DFT results

1. Li2GaAlO4 [C2/m], (010) surface, 5.7 Å film: HSE06@PBE computed bandgap energy 4.73 eV
2. In2PSb [P3m1]: HSE06+D3(BJ) computed bandgap energy 0.00 eV
3. HfZrSi2SeS [Imm2]: HSE06 hybrid DFT (remark: doubtful: the step to a band edge, which was taken from another method's bands, may not hold here) computed bandgap energy 0.00 eV
4. SnO₂, (100) slab, thickness ≈ 7 Å: PBE0@PBE computed bandgap energy 3.55 eV
5. ordered Cd₀.₅Zn₀.₅O [Pmn2₁], (100) slab, d_slab = 6.8 Å: PBEsol+D3(BJ) computed bandgap energy 0.97 eV
6. SbAsNb₂O₈ [Pm]: DFT-LDA computed bandgap energy 2.32 eV
7. TiNbO₄ [Cmmm], (100) slab, d_slab = 9.9 Å: DFT (PBE) computed bandgap energy 0.00 eV
8. ordered W₀.₅Mo₀.₅Se₂ [Pmma]: rev-vdW-DF2 computed bandgap energy 0.90 eV; vs measured: W0.5Mo0.5Se2 (monolayer, P63/mmc): optical gap = 1.65 eV (monolayer, 12 K, photoluminescence)
9. GeBi₂Te₄ [R3̄m]: rev-vdW-DF2 computed bandgap energy 0.56 eV; vs measured: band gap = 0.18 eV
10. Ta2O5 [Cmmm]: DFT (PBE) computed bandgap energy 2.21 eV; vs measured: Ta2O5 (phase not stated): band gap = 4.2 eV (300 K)
11. open-framework Si (Si24), (001) slab, hydrogen-terminated film, 19.0 Å thick: r2SCAN meta-GGA computed bandgap energy 0.74 eV; vs measured: bulk Si (Si24, orthorhombic, Cmcm): band gap = 1.3 eV (direct, approximate value)
12. Pd₃P₂S₈ [P3̄m1]: PBE+D3(BJ) computed bandgap energy 1.38 eV; vs measured: optical gap = 2.0 eV (roughly, at 300 K, from a Tauc plot of transmittance, on an exfoliated single crystal)
13. GeSiN₂O [P2₁], (100) slab, d_slab = 4.8 Å: PBE+D3(BJ) computed bandgap energy 2.73 eV
14. TaZrS4 [P2/m], sheet, 4 layers: DFT (PBEsol) computed bandgap energy 0.00 eV
15. chalcopyrite MgSiAs₂: PBEsol+SOC computed bandgap energy 1.02 eV; vs measured: band gap = 1.83 eV
16. ordered Zr₀.₅Ti₀.₅Si [Pmn2₁]: PW91 computed bandgap energy 0.00 eV
17. CaGe2 [P63mc], (11-20) surface, 4.0 Å film: DFT (PBE) computed bandgap energy 0.00 eV
18. PbS [P6₃mc]: r2SCAN meta-GGA computed bandgap energy 0.75 eV; vs measured: PbS (phase not stated): band gap = 0.41 eV (bulk value)
19. γ-SnF₂: HSE06 hybrid DFT computed bandgap energy 4.17 eV
20. zinc-blende InAs, (110) slab, d_slab = 13.1 Å: HSE06+D3(BJ) computed bandgap energy 1.08 eV; vs measured: bulk InAs (zinc blende, F-43m): band gap = 0.36 eV
21. Ga₃PSb₂ [Imm2]: DFT (PBEsol) computed bandgap energy 0.00 eV
22. HfZrGa [Ima2]: TPSS computed bandgap energy 0.00 eV
23. ferroelectric LiNbO₃, (112̄0) slab, d_slab = 10.3 Å: PBE0@PBE computed bandgap energy 5.75 eV; vs measured: bulk LiNbO3 (R3c): band gap = 4.09 eV (UV absorption edge)
24. SnGeSeTe [R3m], (112̄0) slab, d_slab = 6.4 Å: HSE06 hybrid DFT computed bandgap energy 0.95 eV